At the revPBE level, LiLaSn2O6 (space group I-42m) (remark: doubtful: it includes the strain energy of another functional's geometry) shows a ΔHf of -1.90 eV per atom. According to DFT-LDA, CaZnO₂ (space group P3m1, No. 156) has a lowest Γ-point phonon frequency excluding acoustic modes (imaginary reported as negative) of 103.7 cm^-1. According to PET-OMat-S+D3(BJ) (machine-learned potential), YScInN3 (space group Imm2) has a polycrystalline shear modulus in the Voigt-Reuss-Hill approximation of 103.2 GPa, a VRH-averaged elastic modulus E of 258.1 GPa, a Poisson's ratio (Hill) of 0.251, a longitudinal sound speed in the polycrystalline material of 7.025 km/s, a polycrystalline shear wave velocity of 4.052 km/s and a θD from elastic constants of 572.6 K. At the DFT (PBE) level, Li₂NbBiO₆ (space group R3̄, No. 148) (+3% equibiaxial strain in (0001)) shows a strain energy of 11.48 meV atom⁻¹ and an average in-plane stress (tensile positive) of 5.170 GPa. At the rev-vdW-DF2 level, γ-triphosphorus pentanitride (space group Imm2, No. 44) shows an atomic volume of 9.4 Å^3/atom. Experimentally, it has a volume of 9.25 Å³/atom (diffraction). According to r²SCAN+D3(BJ), Al2TeSe (space group R3m) (remark: doubtful: it includes the strain energy of another functional's geometry) has a ΔHf of -0.59 eV per atom. According to DFT (PBE), BaSrTa₂O₆ (space group Amm2, No. 38) (at 4 gigapascals) has a lattice parameter along the a axis of 7.740 Å, a b lattice parameter of 3.163 Å, a c-axis length of 10.87 Å, a density of 8.519 g/cm^3, a mean nearest-neighbor separation of 2.168 Å and a shortest O nearest-neighbour distance of 2.008 Å. At the DFT (PBE) level, Ni₄GeSi₃ (space group P2₁, No. 4) shows an electronic DOS in a window of about ±0.4 eV centered on the Fermi energy of 0.413 states/eV per atom. At the rev-vdW-DF2 level, InB₅As₆ (space group Amm2, No. 38) shows a largest As–ligand distance in the first coordination shell of 2.094 Å. At the SevenNet-l3i5 (machine-learned potential) level, ScYGaN₃ (space group Cm, No. 8) shows a polycrystalline shear modulus in the Voigt-Reuss-Hill approximation of 46.81 GPa, a VRH-averaged elastic modulus E of 124.6 GPa, a Poisson's ratio (Hill) of 0.331, a longitudinal sound speed in the polycrystalline material of 6.255 km/s, a polycrystalline shear wave velocity of 3.146 km/s and a θD from elastic constants of 432.0 K. At the DFT (PBEsol) level, SnSiO₄ (space group C2, No. 5) (+3% strain along [001], no Poisson relaxation) shows an effective mass of electrons of 0.66 m0. According to DFT (PBE), KAuMnS2 (space group I-4m2) (remark: not the ground state) has a total magnetic moment per atom of 1.00 Bohr magnetons per atom. At the MACE-MPA-0 (machine-learned potential) level, In2GaAlAs4 (space group Pmm2) (remark: without LO-TO splitting) shows a highest phonon wavenumber at q = 0 (without LO–TO splitting) of 318 cm^-1. According to r2SCAN meta-GGA, InAl₃O₆ (space group R3̄, No. 148) (in the GaAl₃O₆ lattice) has a polycrystalline shear modulus in the Voigt-Reuss-Hill approximation of 138.1 GPa, a VRH-averaged elastic modulus E of 353.7 GPa, a C11 of 550.0 GPa, a C12 of 209.7 GPa and a C13 of 132.0 GPa. According to HSE06@PBE, BaSrZrSnO₆ (space group F4̄3m, No. 216) (+3% strain along [001], no Poisson relaxation) has a calculated electronic band gap of 5.79 eV. At the DFT (PBEsol) level, Ge4C (space group C2/m) shows a density of 5.567 g/cm^3, a mean nearest-neighbor separation of 2.106 Å, a lattice parameter along the a axis of 12.37 Å, a b lattice parameter of 3.693 Å, a c-axis length of 9.055 Å and a conventional unit-cell parameter β of 119.2 °. At the rigid-ion Morse (force field) level, Mg₂Co₃O₅ (space group Imm2, No. 44) (remark: without LO-TO splitting) shows a highest phonon wavenumber at q = 0 (without LO–TO splitting) of 635 cm^-1. At the DFT (PBEsol) level, Ga4AlAs5 (space group I-4) shows a ΔHf of -0.34 eV per atom. According to r2SCAN meta-GGA, SnSi₂GeO₈ (space group C2, No. 5) has an atomic volume of 15.1 Å^3/atom. According to MACE-MPA-0 (machine-learned potential), Cs₂LiGaI₆ (space group P4/mmm, No. 123) has a C44 of 3.13 GPa. At the r2SCAN meta-GGA level, LaNiBN (space group P4/nmm, No. 129) (+3% equibiaxial strain in (100)) shows an electronic DOS in a window of about ±0.2 eV centered on the Fermi energy of 0.431 states/eV per atom. At the DFT (PBE) level, MgMn₄S₆ (space group R3̄, No. 148) (under biaxial strain of -3.6% in the (0001) plane, other dimensions fixed) shows a total magnetic moment per atom of 0.01 Bohr magnetons per atom. According to DFT (PBEsol), CoCu₃Al₃ (space group R3m, No. 160) (+1.2% equibiaxial strain in (0001)) has an atomic volume of 12.8 Å^3/atom. At the LAK level, iron (space group Fm3̄m, No. 225) (remark: doubtful) shows an electronic DOS in a window of about ±0.2 eV centered on the Fermi energy of 1.661 states/eV per atom and an average Fermi velocity of 3.576 10⁵ m/s. At the r2SCAN meta-GGA level, Cu₃NbTe₂S₂ (space group Cmm2, No. 35) shows a calculated lowest direct bandgap of 1.626 eV. According to PET-MAD-S 1.6 (machine-learned potential), Ge3Si3N8 (space group Imm2) has an atomic volume of 9.0 Å^3/atom. According to MACE-MPA-0 (machine-learned potential), SnGe2 (space group P6/mmm) has an atomic volume of 22.2 Å^3/atom. At the AM05 level, HfTiV2S8 (space group Cmm2) (remark: doubtful) shows a ΔHf of -1.12 eV per atom. According to PET-OMat-S (machine-learned potential), a sheet of GeBiSbTe4 (+1% uniaxial strain in its plane, at right angles to a shortest lattice vector) has a strain energy of 0.421 meV atom⁻¹ and a uniaxial membrane stress (negative in compression) of 0.555 N/m. According to DFT (PBEsol), hexagonal tungsten mononitride (space group P6̄m2, No. 187) (-1% [11̄00] uniaxial strain) has a lattice parameter along the a axis of 2.827 Å, a c-axis length of 2.888 Å, a density of 16.34 g/cm^3, a mean nearest-neighbor separation of 2.179 Å, a shortest W nearest-neighbour distance of 2.179 Å and a largest W–ligand distance in the first coordination shell of 2.185 Å. In experiments on unstrained WN (delta, hexagonal, P-6m2), a = 2.893, c = 2.826 Å. In experiments on unstrained WN (hexagonal, P-6m2), the density is 15940 kg/m³, or 15.94 g/cm³. According to DFT (PBE), TiPtSi2 (space group Pmn21) (+2% biaxial strain in the (001) plane) has an atomic volume of 15.9 Å^3/atom. At the GFN1-xTB (tight binding) level, W₃MoSe₈ (space group P6̄m2, No. 187) (-2% equibiaxial strain in (0001)) shows an effective mass of electrons of 0.70 m0.